[PET-OMat-S (machine-learned potential)] BaPdIn (C2/m): cell volume per atom = 30.5 Å³/atom
[LDA] sulfur(VI) oxide (SO3) (No. 14), Sb dopant on a S site (Sb_S), 1 of 8 replaced: calculated largest energy gap near the Fermi level = 2.715 eV, calculated energy gap between occupied and unoccupied states = 0.046 eV
[r²SCAN] HfCoPt2 (I4/mmm), (100) surface, 7.8 Å film: total magnetic moment per atom = 0.38 μB/atom
[HSE06] uranium diboride (UB2) (No. 191): mean density of states in a window of roughly ±0.4 eV centred on EF = 0.510 states/eV per atom
[rVV10] Ta2S (No. 129): cell volume per atom = 17.9 Å³/atom; vs observed: Ta2S (Pbcm): volume 17.35 Å³/atom (diffraction)
[PBEsol] ordered CoIn0.2Al0.8 (No. 123): mean density of states in a window of roughly ±0.2 eV centred on EF = 0.440 states/eV per atom
[PBEsol] V5Sn (Cmmm): cell volume per atom = 14.1 Å³/atom
[HSE06] Cu2SiTe3(100) surface (No. 44), 6.3 Å thick layer: electron work function = 5.53 eV
[SevenNet-l3i5 (machine-learned potential)] ZrMoN2 (No. 187), neutral native Mo interstitial (Mo_i), 32-atom supercell, referenced to the pure elements: E_form = 2.25 eV
[HSE06] Ca3Pd4Sn2 (C2/m), Ga substituting for Sn, 1 in 8 (remark: doubtful: it includes the strain energy of another functional's geometry): substitution energy E_sub = 0.13 eV
[HSE06] TiIr3 (No. 194): calculated Eg = 0.00 eV
[r²SCAN] LiGaSi(110) surface (No. 216), 22.6 Å thick layer: surface energy per unit area = 1.05 J/m^2
[WC] Zr2Rh2Ag (No. 127) (remark: doubtful): mean density of states in a window of roughly ±0.2 eV centred on EF = 0.807 states/eV per atom
[LDA] RhCo3(110) surface (No. 123), 3.6 Å thick layer: total magnetic moment per atom = 1.49 μB/atom
[BEEF-vdW] CoCuSn6(10-10) surface (No. 148), 3.5 Å thick layer (remark: doubtful: it includes the strain energy of another functional's geometry): surface energy per unit area = 0.49 J/m^2
[HSE06] YbIn3(111) surface (No. 221), 10.5 Å thick layer (remark: doubtful): mean density of states in a window of roughly ±0.2 eV centred on EF = 0.572 states/eV per atom
[WC] MnAu2Al (P63/mmc), neutral Al-on-Mn antisite, 32-atom cell, from the pure elements (remark: doubtful: it includes the strain energy of another functional's geometry): E_form = -0.67 eV
[rVV10] Mo3S3SeTe2 (No. 8), neutral Te antisite on the S site (Te_S) (site 2 of 2), 36-atom supercell, referenced to the pure elements: E_form = 1.45 eV
[Stillinger-Weber (force field)] ordered Cd0.6Hg0.4Se0.4S0.6 (No. 44): compression modulus = 60 GPa
[r²SCAN+SOC] Y4PtIn3 (P4/mmm), Ag substituting for Pt, 1 in 4 (remark: doubtful: it includes the strain energy of another functional's geometry): substitution energy E_sub = 1.63 eV
[HSE06] TiNb2Mo4Al (R-3m), (10-10) surface, 5.2 Å film: electron work function = 3.79 eV
[r²SCAN+rVV10] PbMnBr4 (P2/m), sheet, 1 layer: valence band maximum below the vacuum level = 6.76 eV
[BEEF-vdW] Nb4AlC3 (P63/mmc), Li substituting for Al, 25% Li: mean density of states in a window of roughly ±0.4 eV centred on EF = 0.341 states/eV per atom
[PBEsol] CoCu3Al4 (No. 123): mean density of states in a window of roughly ±0.4 eV centred on EF = 0.304 states/eV per atom, spin polarisation in the vicinity of the Fermi level = -6.53 %, maximum local spin moment = 0.433 μ_B
[HSE06] thallium monofluoride (TlF) (No. 59), (010) face, 8.9 Å thick layer: calculated Eg = 4.24 eV
[PBEsol] Sr2ZnGeN(010) surface (No. 11), 3.8 Å thick layer: surface energy per unit area = 0.70 J/m^2
[r²SCAN+SOC] ZrReS4, neutral Re antisite on the Zr site (Re_Zr) in a sheet, 36-atom supercell, referenced to the pure elements (remark: doubtful: it includes the strain energy of another functional's geometry): E_form = 2.28 eV
[LDA] Y4SbBi3 (No. 13), neutral Y vacancy (V_Y) (next to 4 Bi and 2 Sb), 32-atom supercell, referenced to the pure elements (remark: doubtful: it includes the strain energy of another functional's geometry): E_form = 4.46 eV
[HSE06] V2WNi (No. 123): mean density of states in a window of roughly ±0.4 eV centred on EF = 0.855 states/eV per atom
[PET-OMat-S (machine-learned potential)] Mg2Cr2O7 (No. 12): cell volume per atom = 12.2 Å³/atom
[HSE06] Ti3Ga (No. 221) (remark: doubtful: it includes the strain energy of another functional's geometry): ΔHf = -0.30 eV atom⁻¹
[HSE06] AgZn2Ga (R3m): compression modulus = 74 GPa